Simulation summary

CdSbP (I2₁2₁2₁) | DFT (r2SCAN) | bulk modulus B 40 GPa
In₃BN₂P₂ (P-4m2), +1.5% isotropic strain within the (001) plane | PET-OMAD-S (machine-learned potential) | average volume per atom 17 Å3/atom
RhPt₂Sn₂ (P-3m1) | SevenNet-l3i5 (machine-learned potential) (remark: doubtful: the cell is unstable against strain in DFT) | elastic stiffness c11 142.4 GPa | elastic stiffness c12 150.9 GPa | elastic stiffness c13 100.3 GPa | elastic stiffness c33 224.8 GPa | elastic stiffness c44 20.13 GPa
CdMg₄O₅ (I-4m2), sheared by +2.25% between the [001] and [100] axes | hybrid DFT (HSE06) | computed Eg^dir 3.341 eV
SnBr₂I₂ (C2/c) | DFT (LDA) | average volume per atom 37 Å3/atom
W₆Al₂GaC₃ (Cm) | SevenNet-0 (machine-learned potential) | formation energy per atom -0.1 eV per atom
fergusonite LaNbO₄ (C2/c), -1.2% isotropic strain within the (001) plane | DFT (r2SCAN) | average volume per atom 14 Å3/atom [experiment: unstrained LaNbO4 (C2/c): volume 13.85 Å³/atom (diffraction)]
ZnS (P3m1), -2% biaxial strain in the (11-20) plane | DFT (r2SCAN) | softest optical mode frequency at q = 0 (negative if unstable) 27.17 1/cm | relative permittivity εr (electronic contribution, averaged over directions) 5.438 | long-wavelength refractive index n∞ averaged over polarisation directions 2.332 [experiment: unstrained ZnS (cubic, F-43m): refractive index 2.35 (at 633 nm, bulk); unstrained ZnS (phase not stated): electronic permittivity 5.2 (optical dielectric constant)]